Calculated properties

Task: estimate the vdW-DF-cx result for GeSbTe3 (R3m, no. 160).
Answer: atomic volume 29.1 Å^3/atom

Task: estimate the DFT-r2SCAN result for the (10-12) surface plane of Ta2CP (P6_3/mmc, no. 194).
Answer: work function Φ 3.96 eV

Q: What does DFT-r2SCAN give for LiPd2Al4 (R3m, no. 160)?
A: The magnetic moment per atom is 0.00 Bohr magnetons per atom.

Task: estimate the r²SCAN+rVV10 result for Mo4Te5Se3 (Pm, no. 6).
Answer: calculated energy band gap 0.00 eV

Q: What does anisotropic Eliashberg theory in r²SCAN give for Ag3GaAl5 (P3m1, no. 156) (spin-orbit: if heavy)?
A: The Tc (anisotropic Eliashberg, r2SCAN, any SOC correction included) is 1.3 K.

Q: What does DFT-HSE06 give for Hf2TeSe (P-6m2, no. 187)?
A: The calculated energy band gap is 0.00 eV.

Q: What does DFT-HSE06 give for BaPt (P6_3/mmc, no. 194)?
A: The calculated energy band gap is 0.00 eV.

Task: estimate the DFT-r2SCAN result for SrLa2O2(O2)2 (C2/m, no. 12).
Answer: heat of formation -2.74 eV atom⁻¹

Q: What does r²SCAN+U give for Mn2HF3 (C2/m, no. 12)?
A: The crystal density is 3.65 g/cm^3 and the formation energy with respect to competing phases is 50 meV per atom.

Q: What does DFT-r2SCAN give for Rb3KLi2Fe2F12 (Pn-3m, no. 224)?
A: The fraction of the positive contribution to thermal expansion canceled by modes with negative Grüneisen parameters at 300 K (r2SCAN) is 0.00 %.

Q: What does r²SCAN+rVV10 give for SiTeS (I212121)?
A: The heat of formation is -0.37 eV atom⁻¹.

Task: estimate the DFT-r2SCAN result for WReB (Ima2, no. 46).
Answer: bulk modulus 376 GPa

Q: What does r²SCAN+rVV10 give for Zn2InPS2 (P3m1, no. 156)?
A: The modulus of rigidity is 33 GPa and the elastic modulus (E) is 86 GPa.

Q: What does DFT-HSE06 give for TiGeO4 (P2_12_12, no. 18)?
A: The calculated Eg^dir is 3.96 eV and the calculated Eg^SOC is 3.81 eV.

Q: What does DFT-r2SCAN give for Si6P (Pnma)?
A: The heat of formation is 0.04 eV atom⁻¹.

Task: estimate the DFT-r2SCAN result for BaGe2P2 (P4_2mc, no. 105).
Answer: atomic volume 25.0 Å^3/atom
Experimentally, it has a volume of 24.66 Å³/atom (diffraction).